Simulation summary

Task: estimate the r²SCAN result for BaCu3SbO5 (#15).
Answer: atomic volume 15.8 Å³ per atom

Task: estimate the r²SCAN result for NbIn5 (#63) (spin-unpolarized).
Answer: atomic volume 24.8 Å³ per atom

Task: estimate the r²SCAN result for NaBrF2 (#166).
Answer: atomic volume 18.1 Å³ per atom

Q: What does r²SCAN give for Ca3TiOS4 (Cmcm)?
A: The atomic volume is 21.3 Å³ per atom.

In experiments on BeSiN2 (Pna21), the volume is 8.36 Å³/atom (diffraction).
Task: estimate the r²SCAN result for orthorhombic BeSiN2 (#33).
Answer: atomic volume 8.3 Å³ per atom

Task: estimate the r2SCAN+rVV10 result for ZrTiAs2Te2 (#47).
Answer: atomic volume 21.5 Å³ per atom

Q: What does r²SCAN give for Ni2SnO4 (Fd-3m)?
A: The atomic volume is 11.1 Å³ per atom.

Q: What does PBE0 give for LiAlCl4 (#14)?
A: The atomic volume is 29.8 Å³ per atom.

Q: What does r2SCAN+U give for Sr2LaMn2FeO9 (P-3c1)?
A: The atomic volume is 11.4 Å³ per atom.

Q: What does r2SCAN+U give for CaMgFe2O5 (Cmcm)?
A: The atomic volume is 10.5 Å³ per atom.

Q: What does r²SCAN give for AgAlTi2O6 (#12)?
A: The atomic volume is 10.9 Å³ per atom.

Task: estimate the r²SCAN result for Ta4CuC (#8).
Answer: atomic volume 14.9 Å³ per atom